DFT results

| Crystal | Space group | System | experiment | Method | Remark | Result |
|---|---|---|---|---|---|---|
| orthorhombic Ag<sub>2</sub>Mg<sub>3</sub>Zn | Cmmm | - | - | DFT-r2SCAN | - | enthalpy of formation -0.2 eV/atom |
| tetragonal MgO<sub>5</sub>Zn<sub>4</sub> | I4/mmm | (100)-plane biaxial strain: +1.5% | Zn0.8Mg0.2O (alloy, Fm-3m): smallest direct gap = 4.73 eV (film, abstract says band gap) | DFT-HSE06 | - | computed minimum direct energy gap 3.873 eV |
| hexagonal AgF<sub>2</sub>K | P6<sub>3</sub>/mmc | (11-20)-plane biaxial strain: -1.5% | - | r2SCAN+D3(BJ) | - | wavenumber of the lowest-lying optical phonon at the Brillouin zone centre (negative if imaginary) 38.94 1/cm; average high-frequency dielectric constant 2.580; directionally averaged long-wavelength refractive index 1.606 |
| tetragonal AgO<sub>4</sub>SbZn | I-4 | - | - | DFT-r2SCAN | doubtful | hole effective mass m<sub>h</sub>* harmonically averaged over directions 2.637 m₀ |
| brownmillerite barium indate | - | - | a = 16.754, b = 6.105, c = 5.973 Å (diffraction, on the paper's own axes) | DFT-r2SCAN | - | a 16.70 Å; unit-cell parameter b 6.136 Å; cell parameter along the c axis 5.983 Å; calculated density 6.328 g/cm^3; nearest-neighbor distance averaged over all atoms 2.215 Å; shortest bond length from In to its first coordination sphere 2.042 Å |
| monoclinic CdP<sub>4</sub>Zn | Pc | - | - | MS1 | - | volume 22 Å^3/atom |
| tetragonal NaCdPO<sub>4</sub> (sodium cadmium phosphate) | I-4 | (100)-plane biaxial strain: +3% | - | r2SCAN+D3(BJ) | - | average high-frequency dielectric constant 2.442; directionally averaged long-wavelength refractive index 1.563 |
| trigonal Hf<sub>3</sub>SSe<sub>2</sub>Te<sub>3</sub> | P3m1 | (0001)-plane biaxial strain: -1.5% | - | rev-vdW-DF2 | - | DOS within ~0.2 eV of E<sub>F</sub> 0.227 states/eV per atom |
| trigonal F<sub>6</sub>LiRu | P312 | (0001)-plane biaxial strain: -1.2% | - | DFT-PBEsol | without LO-TO splitting | highest-frequency Γ mode without LO–TO splitting 644 1/cm |
| Cd3Zn2SeTe4 | R3m | - | - | TASK | - | electron effective mass 0.15 m₀ |
| rhombohedral AgInSe<sub>2</sub> (silver indium selenide) | R-3m | (11-20)-plane biaxial strain: -0.75% | unstrained AgInSe2 (I-42d): volume = 27.27 Å³/atom (diffraction) | MACE-MPA-0 (machine-learned potential) | - | volume 23 Å^3/atom |
| cubic AlAuFeTa | F-43m | - | - | DFT (LDA) | not the ground state; without LO-TO splitting | highest-frequency Γ mode without LO–TO splitting 257 1/cm |
| rhombohedral F<sub>6</sub>FePt | R-3 | keeping the CuPtF<sub>6</sub> lattice | - | DFT-r2SCAN | - | computed band gap E<sub>g</sub> 0.0 eV |
| VAu | P21/m | - | - | PBEsol+DMFT | - | highest long-lived on-site d-electron moment in the paramagnetic (PM) phase 0.356 Bohr magnetons; max. instantaneous d moment 1.961 Bohr magnetons; quasiparticle mass enhancement 1/Z 1.345 |
| ilmenite-type calcium stannate | - | (0001)-plane biaxial strain: +2% | unstrained CaSnO3 (perovskite, Pnma): static permittivity = 14 (ceramic, 293 K, at 1 MHz) | DFT-r2SCAN | - | ε<sub>s</sub> 11 |
| SrMgC2O6 | R-3 | -1% biaxial strain in the (0001) plane | - | HISS+SOC | - | computed minimum direct energy gap 8.352 eV |
| orthorhombic NbW | Cmmm | - | - | DFT-PBEsol | - | electron-phonon resistivity at 300 K 4 μΩ cm |
| InGa3Al3P7 | R3m | - | - | HSEsol | - | computed band gap E<sub>g</sub> 1.7 eV |
| orthorhombic CaFe<sub>2</sub>Ir<sub>2</sub>Si<sub>4</sub>Sr | C222 | - | - | DFT-r2SCAN | - | calculated density 7.354 g/cm^3; nearest-neighbor distance averaged over all atoms 2.500 Å; a 5.748 Å; unit-cell parameter b 10.06 Å; cell parameter along the c axis 5.750 Å; average Si-site bond length (first coordination sphere) 2.375 Å |
| cubic AgHf<sub>2</sub>Ni | Fm-3m | - | - | PBEsol+DMFT | - | highest long-lived on-site d-electron moment in the paramagnetic (PM) phase 0.125 Bohr magnetons; max. instantaneous d moment 1.055 Bohr magnetons; quasiparticle mass enhancement 1/Z 1.104 |
| monoclinic Cl<sub>4</sub>PoTe<sub>3</sub> | Cm | - | - | r2SCAN+D3(BJ) | - | volume 30 Å^3/atom |
| monoclinic CsKO<sub>2</sub>Pd | C2/m | - | - | DFT-HSE06 | - | wavenumber of the lowest-lying optical phonon at the Brillouin zone centre (negative if imaginary) 50.35 1/cm |
| trigonal N<sub>3</sub>Y<sub>2</sub>Zr | P-3m1 | 16 GPa | - | PET-OMAD-S (machine-learned potential) | without LO-TO splitting | highest-frequency Γ mode without LO–TO splitting 578 1/cm |
| tetragonal WO<sub>3</sub> (tungsten trioxide) | P-42<sub>1</sub>m | - | - | PET-OMat-S (machine-learned potential) | doubtful | wavenumber of the lowest-lying optical phonon at the Brillouin zone centre (negative if imaginary) -31.13 1/cm |
| trigonal Al<sub>3</sub>GaP<sub>3</sub>Sb | P3m1 | - | - | GFN1-xTB (tight binding) | without LO-TO splitting | highest-frequency Γ mode without LO–TO splitting 448 1/cm |
| Hf2WPd | P4/mmm | +3% uniaxial strain along [110] | - | PET-OMat-S (machine-learned potential) | - | strain energy per atom 8.058 meV/atom; applied uniaxial stress (σ > 0 for tension) 4.766 GPa |
| hexagonal Cu<sub>2</sub>GaTi | P6<sub>3</sub>/mmc | - | - | SevenNet-l3i5 (machine-learned potential) | - | volume 14 Å^3/atom |
| CdTiTeO6 | P312 | - | - | MACE-MPA-0 (machine-learned potential) | - | enthalpy of formation -1.9 eV/atom |
| CdTlP3O6 | R3 | - | - | DFT-r2SCAN | doubtful | hole effective mass m<sub>h</sub>* harmonically averaged over directions 1.563 m₀ |
| Os4Si3Ge | R3 | - | - | DFT-HSE06 | - | incompressibility 239 GPa |
| tetragonal HfO<sub>8</sub>Si<sub>2</sub>Zr | I-4 | (001)-plane biaxial strain: -2.4% | - | DFT-r2SCAN | - | strain energy per atom 18.88 meV/atom; ⟨σ<sub>∥</sub>⟩ (tension positive) -13.14 GPa |
| monoclinic PbSe<sub>2</sub>Sr<sub>4</sub>Te<sub>3</sub> | Cm | - | - | DFT-HSE06 | - | computed band gap E<sub>g</sub> 2.4 eV |